InCu3S3 (R-3, no. 148) by MACE-MPA-0 (machine-learned potential) (remark: without LO-TO splitting) → highest optical phonon frequency at Γ 265 cm^-1
1T-SnSe2 (P-3m1), -0.75% uniaxial strain along [0001] by PBE+D3(BJ) (remark: without LO-TO splitting) → highest optical phonon frequency at Γ 239 cm^-1
ordered Ta0.5Nb0.5P (Imm2, no. 44), -3% biaxial strain in the (010) plane, other dimensions held by r²SCAN (remark: without LO-TO splitting) → highest optical phonon frequency at Γ 430 cm^-1
tungstenite (WS2) (P63/mmc, no. 194), +3% biaxial strain in the (0001) plane by rVV10 (remark: without LO-TO splitting) → highest optical phonon frequency at Γ 402 cm^-1 [expt.: WS2 (P63/mmc): highest zone-centre phonon = 438 cm⁻¹ (at 300 K, by infrared reflectance, on a pressed pellet)]
PbZrO3 (P4mm), -1.5% biaxial strain in the (001) plane by GGA-PBE (remark: without LO-TO splitting) → highest optical phonon frequency at Γ 554 cm^-1
InTe (P63/mmc, no. 194), +1.5% uniaxial strain along [11-20] by PET-OMAD-S+D3(BJ) (machine-learned potential) (remark: without LO-TO splitting) → highest optical phonon frequency at Γ 207 cm^-1
Fe3Sn (Fm-3m, no. 225) by GGA-PBEsol (remark: without LO-TO splitting) → highest optical phonon frequency at Γ 256 cm^-1
KTlI2 (P-3m1, no. 164) by PET-MAD-S 1.6 (machine-learned potential) (remark: without LO-TO splitting) → highest optical phonon frequency at Γ 118 cm^-1
Ca4CCl4 (I4/mmm, no. 139) by PET-OMAD-S (machine-learned potential) (remark: without LO-TO splitting) → highest optical phonon frequency at Γ 421 cm^-1
SrPbHfTiO6 (Pmmm, no. 47) by GGA-PBE (remark: without LO-TO splitting) → highest optical phonon frequency at Γ 784 cm^-1
La2TiRuO6 (P4/mmm, no. 123) by SevenNet-l3i5 (machine-learned potential) (remark: without LO-TO splitting) → highest optical phonon frequency at Γ 738 cm^-1
Sc3BBi (Pm-3m, no. 221) by GGA-PBE (remark: without LO-TO splitting) → highest optical phonon frequency at Γ 487 cm^-1